Calculated properties

According to MACE-MPA-0 (machine-learned potential), NbMnGaC [No. 187] has a volume of 13 Å³ per atom. According to r²SCAN, La5Cd2Sn [No. 140] has a volume of 32 Å³ per atom. According to GGA-PBEsol, Mo3Nb7 [No. 12] has a volume of 17 Å³ per atom. At the GGA-PBEsol level, MoPd4Ag [No. 47] (+2.4% biaxial strain in the (010) plane) shows a volume of 15 Å³ per atom. At the MACE-MPA-0 (machine-learned potential) level, Fe6PtPdNi2 [No. 99] (-1.5% biaxial strain in the (001) plane) shows a volume of 13 Å³ per atom. According to HSE12s+SOC, Hf5Cd4Al [No. 123] has a volume of 21 Å³ per atom. At the r²SCAN level, ordered Cd0.2Zn0.8S0.4Se0.6 [No. 44] (-3% biaxial strain in the (100) plane) shows a volume of 22 Å³ per atom. According to r²SCAN, rhombohedral BaBiO3 [No. 148] (-2% uniaxial strain along [0001]) has a volume of 16 Å³ per atom. Experiment gives unstrained BaBiO3 (R-3) a volume of 16.52 Å³/atom (diffraction). At the r²SCAN+rVV10 level, TaCoS5 [Cmcm] shows a volume of 18 Å³ per atom. According to r²SCAN, Ga3In4As4Sb3 [R3m] (-1% biaxial strain in the (0001) plane) has a volume of 28 Å³ per atom. At the r²SCAN+rVV10 level, W6S3O [No. 38] shows a volume of 16 Å³ per atom. At the GGA-PBEsol level, Zr2Ti3Ge4 [No. 14] (+1.6% biaxial strain in the (001) plane) shows a volume of 17 Å³ per atom. At the r²SCAN+D3(BJ) level, BiNS2F6 [No. 65] shows a volume of 17 Å³ per atom. According to PET-OMat-S (machine-learned potential), VCrMnGe [F-43m] has a volume of 13 Å³ per atom. At the r²SCAN+D4 level, C6H6N2O4S [Cc] shows a volume of 10 Å³ per atom. In the lab, it shows a volume of 10.65 Å³/atom (291 K, diffraction). According to r²SCAN, Pt3Ni4Ge4 [No. 156] (+0.8% uniaxial strain along [0001]) has a volume of 14 Å³ per atom.